Calculated properties

compound; symmetry; case; theory; remark; volume [Å³ per atom]; expt.
BeGa2SiN4; I-42m; -; MS1; -; 9.8; -
half-Heusler TiPtGe; F-43m; -; PBEsol; -; 17.2; -
CCoY; #131; -; HSE06; doubtful; 15.7; -
Cs2AuCuTe2; C2/m; -; HSE06; -; 45.0; -
AcLaSeTe3Tl2; #8; Cm order with 50% unlike pairs; r2SCAN; -; 38.4; -
WCr2PtC; P4/mmm; +1% biaxial strain in the (001) plane; SevenNet-l3i5 (machine-learned potential); -; 12.8; -
AgBa4NiO8; #65; -2% uniaxial strain along [100]; PET-OMat-S (machine-learned potential); -; 16.0; -
Hf2Pt2S3Se5; P3m1; -; rev-vdW-DF2; -; 22.3; -
AgGaS2; P-4m2; -; PBEsol; -; 21.2; AgGaS2 (I-42d): volume = 21.15 Å³/atom (diffraction)
Co4FePt; #191; -; r2SCAN+rVV10; -; 11.8; -
CdK2; #191; -; PBEsol; -; 41.3; -
Fe2Ni3Pt5; #12; -1% uniaxial strain along [010]; EAM (force field); -; 12.7; -
ordered GaP0.2As0.8; #44; -; LDA; -; 21.9; -
ordered AgIn0.5Ga0.5Se0.5Te1.5; #1; P1 order with 50% unlike pairs; MACE-MPA-0 (machine-learned potential); -; 31.9; -
double perovskite GeLa2MgO6; -; -1% biaxial strain in the (0001) plane; PBEsol; -; 11.5; -
ordered Hg0.5Cd0.5Se0.5Te0.5; #156; +1.2% uniaxial strain along [1-100]; PBEsol; -; 31.6; -
CLu3Pb; #221; -; LDA; -; 20.2; -
BFeY; #129; at 4 GPa; rMS-RPBEl; doubtful; 15.3; -
Ba2NiP2; #139; at 1 GPa; PET-OMat-S (machine-learned potential); -; 30.8; -
Cd3HgSe5Sn; #160; -; PET-OMat-S (machine-learned potential); -; 24.7; -
Ta2W9Mo; P-3m1; -0.8% biaxial strain in the (11-20) plane; EAM (force field); -; 16.0; -
N2RuZr; #12; -; r2SCAN; -; 10.7; -
ordered CuI0.75Cl0.25; #215; -1.5% biaxial strain in the (001) plane; GFN1-xTB (tight binding); -; 27.1; -
Cl2F3ISi; #64; at 1 GPa; PET-MAD-S 1.6+D3(BJ) (machine-learned potential); -; 20.9; -